Calculated properties

crystal	symmetry	system	theory	remark	result	lab value
C3 Nb1 Si1 Ta3	Immm	-	LDA	-	electronic DOS in a window of about ±0.2 eV centered on the Fermi energy 0.432 states/eV per atom	-
cesium rubidium strontium chloride CsRbSr$_2$Cl$_6$	Amm2	biaxial ε$_∥$ = +0.5%, (001) plane	r2SCAN	-	E(ε) − E(0) 0.104 meV per atom; average in-plane stress (tensile positive) 0.133 GPa	-
GeSe	-	sheet	HSE06@PBE	-	calculated band-gap energy 1.5 eV	-
InGaAl2P4	P3m1, No. 156	ordered, space group P3m1, 10% unlike pairs	PBEsol	-	average volume per atom 22 Å^3/atom	-
L10 PtZn	P4/mmm	external pressure of 12 GPa	PBE	-	lowest Γ-point phonon frequency excluding acoustic modes (imaginary reported as negative) 173.4 cm⁻¹	-
scandium tantalum gallium arsenide Sc$_2$Ta$_2$GaAs	F222	(010)-plane biaxial strain: +1.6%, cell clamped out of plane	PBE	-	mean nearest-neighbour distance 2.763 Å; shortest bond length from As to its first coordination sphere 2.683 Å; d$_{max}$ from As to its first coordination shell 2.830 Å	-
lead cadmium selenide PbCdSe$_2$	R$\bar{3}$m	-	PBE	-	calculated lowest direct bandgap 0.747 eV	-
WSeS (tungsten sulfide selenide)	-	atomically thin sheet, uniaxial Δa/a$_0$ = +0.75%, with a the shortest lattice vector	LAK	doubtful	E$_{vac}$ − E$_{VBM}$ 5.4 eV	-
As1 Ga2 In2 P3	Pmm2	-	HSE06@PBE	-	calculated lowest direct bandgap 1.309 eV	-
Ga3AlN4	Amm2	+1% uniaxial strain along [010]	PBEsol	-	lattice constant a 3.163 Å; unit-cell edge length b 6.382 Å; lattice parameter c 8.873 Å; crystallographic density D$_x$ 5.418 g/cm³; mean nearest-neighbour distance 1.922 Å; shortest bond length from Al to its first coordination sphere 1.904 Å	-
LaCrTeO6	P-31c	+2.25% uniaxial strain along [11-20]	PBEsol	-	max. atomic spin moment m$_s$ 2.690 μB; E(ε) − E(0) 3.139 meV per atom; σ (uniaxial, tension positive) 3.537 GPa	-
VFe	Cmmm	-	PET-OMat-S (machine-learned potential)	-	average volume per atom 12 Å^3/atom	VFe (Pm-3m): volume 12.32 Å³/atom (diffraction)
Al2 As3 In3 P2	R3m	-	PET-OMat-S (machine-learned potential)	-	compression modulus 58 GPa	-
chromium niobium nitride CrNbN$_2$	R$\bar{3}$m	-	PBEsol	-	magnetic moment 0.5 Bohr magnetons per atom	-
Ge7 Si5	P3	-	PBE	-	formation enthalpy 0.0 eV per atom	-
indium aluminum nitride In$_3$AlN$_4$	Pm	-	r2SCAN	-	lattice constant a 5.557 Å; unit-cell edge length b 3.419 Å; lattice parameter c 5.973 Å; crystallographic density D$_x$ 6.256 g/cm³; mean nearest-neighbour distance 2.021 Å; ∠(a, c) of the conventional cell 90.24 degrees	-